First-principles data

Task: estimate the DFT-PBE result for a (11-20) slab of hexagonal delafossite ScCuO2 (t_film = 8.0 Å) (remark: doubtful: it includes the strain energy of another functional's geometry).
Answer: surface energy 1.03 J/m²

Q: What does DFT-PBE give for S substituting for As (3-fold site) in a sheet of As2Te3 (8.33% S)?
A: The height between the outermost atoms is 6.271 Å, the mean distance from the doped site to its 3 nearest neighbours is 2.680 Å and the change in area per atom is 1.199 %.

Q: What does DFT-PBE give for orthorhombic Zn3V2O8 (Cmce, No. 64)?
A: The lattice constant a is 6.173 Å, the lattice constant b is 11.71 Å and the lattice constant c is 8.347 Å.
As measured, Zn3V2O8 (Cmce) has a = 6.088, b = 11.489, c = 8.28 Å (single crystal, single-crystal X-ray diffraction, on the paper's own axes).

Q: What does DFT-PBE give for the (11-20) surface of Si2CGe (P3m1) (5.1 Å film)?
A: The work function is 4.70 eV.

Q: What does DFT-PBEsol give for a neutral Zr vacancy (V_Zr) (site 2 of 2) in tetragonal Zr2GeSiO8 (I-4, No. 82) (24 atoms per supercell, pure elements as reference)?
A: The formation energy is 16.77 eV.

Task: estimate the DFT-PBE result for Al replacing Sn (Al_Sn) (site 2 of 2) in rhombohedral MgCdSn2O6 (R3, No. 146) (25% Al-doped).
Answer: calculated widest gap near the Fermi level 1.919 eV and calculated gap between filled and empty levels 0.000 eV

Q: What does DFT (LDA) give for a (100) slab of tetragonal ThPd2Si2 (I4/mmm, No. 139) (t_film = 8.4 Å)?
A: The surface energy is 1.93 J/m².

Q: What does SCAN give for calcite-type TiBO3?
A: The largest spin moment on one atom is 0.944 μB.

Q: What does DFT-PBEsol give for Ga replacing Co (Ga_Co) in rhombohedral Co3PtSi4 (R3, No. 146) (on 1 of 12 sublattice sites) (remark: doubtful: the average over energy may be far from the value at the Fermi level itself, and can even change the other way)?
A: The density of states within about 0.4 eV of the Fermi level is 0.380 states/eV per atom.

Task: estimate the MACE-MPA-0 (machine-learned potential) result for SiGe5N8 (R-3m).
Answer: shear modulus (Hill average) 160.3 GPa, Young's modulus (Hill average) 381.8 GPa, highest zone-centre vibration of the computed cell 804.0 cm⁻¹, energy of mixing from Si3N4 and Ge3N4 in the Fd-3m structure -0.426 meV/atom, Poisson's ratio (Hill average) 0.191 and Vickers hardness (empirical estimate) 24.20 GPa

Task: estimate the DFT-PBEsol result for Ga replacing Al (Ga_Al) (next to 12 Al) in tetragonal NiAl7 (I4/mmm, No. 139) (14.3% Ga-doped).
Answer: density of states within about 0.4 eV of the Fermi level 0.349 states/eV per atom

Task: estimate the DFT-PBE result for the (010) surface of Ta4VC5 (Immm) (6.6 Å film) (remark: doubtful: it includes the strain energy of another functional's geometry).
Answer: surface energy 1.53 J/m²

Q: What does PBE0 give for wurtzite AlN (P6_3mc, No. 186)?
A: The calculated widest gap near the Fermi level is 6.373 eV and the calculated gap between filled and empty levels is 6.373 eV.
In experiments on it, the band gap is 6.2 eV (wurtzite, 300 K, direct).

Q: What does DFT (LDA) give for a (110) slab of orthorhombic ordered Sn0.5Si0.5O2 (C222_1, No. 20) (t_film = 15.8 Å) (remark: doubtful: it includes the strain energy of another functional's geometry)?
A: The surface energy is 0.46 J/m².

Q: What does DFT-r2SCAN give for a (010) slab of monoclinic ordered Sb2Se0.5Te2.5 (Cm, No. 8) (t_film = 4.2 Å)?
A: The ionization potential is 5.01 eV.

Task: estimate the r2SCAN+rVV10 result for orthorhombic AgVOSe (Pmm2, No. 25).
Answer: density of states within about 0.4 eV of the Fermi level 0.372 states/eV per atom, spin polarisation near the Fermi level 90.65 % and largest spin moment on one atom 1.944 μB

Task: estimate the DFT-PBEsol result for cubic CoAg3 (Pm-3m, No. 221) (remark: not the ground state).
Answer: volume 15.2 Å³ per atom

Q: What does DFT-PBE give for Cd replacing Ga (Cd_Ga) in rhombohedral InGaPAs (R3m, No. 160) (14.3% Cd-doped)?
A: The lattice constant a is 4.150 Å, the lattice constant c is 20.44 Å, the mean distance from the doped site to its 4 nearest neighbours is 2.628 Å and the change in volume per atom is 1.266 %.

Task: estimate the r2SCAN+rVV10 result for an atomically thin sheet of monoclinic HfPtSSe3 (Pm, No. 6) (1 ML) (remark: doubtful).
Answer: electron affinity 4.85 eV

Task: estimate the DFT-PBE result for a (100) slab of alpha-cristobalite SiO2 (P4_12_12, No. 92) (t_film = 7.6 Å).
Answer: ionization potential 7.76 eV
In the lab, SiO2 (amorphous) shows an ionisation energy of 9.4 eV.

Task: estimate the PW91 result for tetragonal Hf3ZrSi4S4 (I4mm, No. 107) (remark: doubtful: it includes the strain energy of another functional's geometry).
Answer: energy of mixing from ZrSiS and HfSiS in the P4/nmm structure -0.075 meV/atom

Q: What does HSE06@PBE give for monoclinic InGa3Al2N6 (Cm, No. 8)?
A: The calculated widest gap near the Fermi level is 2.799 eV and the calculated gap between filled and empty levels is 2.799 eV.

Q: What does DFT-PBEsol give for a (100) slab of monoclinic PbSbS2Br (C2/m, No. 12) (t_film = 20.5 Å)?
A: The calculated smallest direct gap is 0.718 eV.

Q: What does DFT-PBEsol give for a (100) slab of orthorhombic ordered Hf0.25Ti0.75 (Imm2, No. 44) (t_film = 4.5 Å)?
A: The work function is 3.40 eV.

Task: estimate the HSE06@PBE result for a sheet of InGaSe2 (Pm) (1 layer).
Answer: calculated smallest direct gap 2.561 eV

Task: estimate the DFT-PBE result for a neutral O vacancy (V_O) (site 8 of 8) in monoclinic ordered Mg0.5Zn0.5O (Cm, No. 8) (32 atoms per supercell, pure elements as reference).
Answer: formation energy 4.19 eV

Task: estimate the LAK result for a neutral P antisite on the Al site (P_Al) (next to 1 As and 3 Sb) in trigonal Al6As2PSb3 (P31m, No. 157) (calculated in a cell of 36 atoms) (remark: doubtful).
Answer: net spin moment of the cell 0.000 μB

Q: What does revPBE give for the (001) surface of FePtSi2 (P21) (9.3 Å film) (remark: doubtful)?
A: The work function is 4.75 eV.

Task: estimate the DFT-r2SCAN result for a (010) slab of hexagonal TiTaSi2 (P-6m2, No. 187) (t_film = 5.8 Å).
Answer: work function 3.42 eV

Task: estimate the DFT-PBEsol result for the (010) surface of CoFe (Cmmm) (10.0 Å film).
Answer: work function 5.06 eV

Q: What does DFT-r2SCAN give for trigonal In3AlGa2N6 (P31m, No. 157)?
A: The formation energy is -0.44 eV per atom.

Task: estimate the DFT-PBE result for an atomically thin sheet of PbSe.
Answer: mean electron effective mass 0.13 electron masses